BaSr2Ti3O9 (P4/mmm) was studied in PBEsol, where its volume equals 12.0 Å³ per atom.
BaSrTi2O6 (P4/mmm) was studied in LDA, where its volume equals 11.8 Å³ per atom.
Within BLYP, Ca3PbF8 (Pm-3m) is found to have a volume of 15.3 Å³ per atom.
Mo3IrCuAl3 (P3m1) (-2% biaxial strain in the (0001) plane) was studied in PET-MAD-S 1.6 (machine-learned potential), where its volume equals 15.2 Å³ per atom.
Hf3ZrO8 (P1) (-0.75% biaxial strain in the (001) plane) was studied in PBE, where its volume equals 11.2 Å³ per atom.
Within PBEsol, Ga3AlAs4 (Pmm2) is found to have a volume of 22.8 Å³ per atom.
TiSi3O8 (P3m1) was studied in LDA, where its volume equals 18.3 Å³ per atom.
Within PBE, HfTaN2 (Pmmn) is found to have a volume of 11.2 Å³ per atom.
Within PBE, WMoN2 (Pmm2) (+0.75% uniaxial strain along [100]) is found to have a volume of 10.3 Å³ per atom.
Within PET-OMAD-S (machine-learned potential), Co4GeSi3 (R3) is found to have a volume of 10.9 Å³ per atom.
Within PBEsol, KLiTe2 (P63/mmc) is found to have a volume of 34.0 Å³ per atom.
anatase titanium(IV) oxide (I4_1/amd) (at 9 GPa) was studied in WC, where its volume equals 10.8 Å³ per atom. When TiO2 (I41/amd) at ambient pressure is measured, the volume is 11.37 Å³/atom (298 K, diffraction).